YZr3Al8 (P3m1, #156); hybrid DFT (HSE06); electronic density of states near the Fermi level (within about 0.4 eV): 0.314 states/eV per atom
hexagonal WSi2 (P6_222, #180), arsenic atom occupying a silicon lattice site, 1 in 18; hybrid DFT (HSE06); ΔE_sub: 2.07 eV
TiTaWAl (P4mm, #99); PET-OMAD-S (machine-learned potential); frequency of the lowest Γ-point optical mode (negative values denote imaginary frequencies): 139.6 1/cm
MgTiPt6 (P4/mmm), neutral Mg vacancy, 32-atom cell, from the pure elements; SevenNet-l3i5 (machine-learned potential); formation energy E_f: 2.91 eV
In7GaSe5S3 (P3m1, #156), aluminum atom occupying an indium lattice site (site 1 of 7), 14.3% Al; r²SCAN+D3(BJ); lattice parameter a: 3.882 Å; unit-cell edge length c: 33.17 Å; mean distance between the dopant and its 4 nearest neighbours: 2.469 Å; relative change in mean atomic volume: -2.569 %
ZrTa2NbN4 (P4mm, #99); DFT (PBEsol) (remark: without LO-TO splitting); ω_max(Γ): 590 1/cm
CdIn4Sb4S (R3m, #160); DFT (r2SCAN); lattice parameter a: 4.573 Å; unit-cell edge length c: 55.32 Å; crystal density: 5.423 g/cc; nearest-neighbor distance averaged over all atoms: 2.743 Å; minimum atomic pair distance r_min: 2.515 Å
L12 TiPd3, vanadium atom occupying a titanium lattice site, 1 in 8; r²SCAN+D3(BJ); ΔE_sub: 1.34 eV
MgScGa (P6_3/mmc, #194); SCAN+rVV10; electronic density of states near the Fermi level (within about 0.2 eV): 0.227 states/eV per atom
BaSrIn (F-43m, #216), (110)-oriented surface, 8.6 Å film; hybrid DFT (HSE06); electronic density of states near the Fermi level (within about 0.2 eV): 1.267 states/eV per atom
PdAuAg6 (P-6m2, #187); DFT (r2SCAN); lattice parameter a: 5.747 Å; unit-cell edge length c: 4.752 Å
21R-SiC, sodium atom occupying a silicon lattice site (site 6 of 7), 3.57% Na; DFT (PBEsol); total magnetization of the cell: 1 μB; largest atomic spin magnetic moment: 0.248 μB
ZrP2O6F2, neutral oxygen monovacancy in a sheet, 33-atom cell; DFT (PBEsol) (remark: doubtful); E_vac − E_VBM: 7.45 eV
ordered Ga0.25Al0.75N (P-4m2, #115), neutral aluminum monovacancy (site 2 of 2), 32-atom cell; hybrid DFT (HSE06) (remark: doubtful: a hybrid seldom loses a moment, so this one has probably kept a false state from its start); calculated width of the largest electronic gap close to E_F: 2.918 eV; calculated energy gap between occupied and unoccupied states: 0.000 eV; total magnetization of the cell: 0.000 μB; largest atomic spin magnetic moment: 0.000 μB; vs observed: Ga0.25Al0.75N (alloy, P63mc): band gap 5.2 eV (film, doped, 295 K, photoluminescence)
ZrSe2 (P6_3mc, #186), two-dimensional (2D) nanosheet, 4 layers; r²SCAN+D3(BJ) (remark: doubtful); electron affinity: 5.33 eV; vs observed: ZrSe2 (P-3m1): electron affinity 5.02 eV ((001) face, photoemission threshold minus known band gap)
Mg2HfO4 (C2/m, #12), (100)-oriented surface, 15.8 Å film; r²SCAN+rVV10; E_vac − E_VBM: 6.61 eV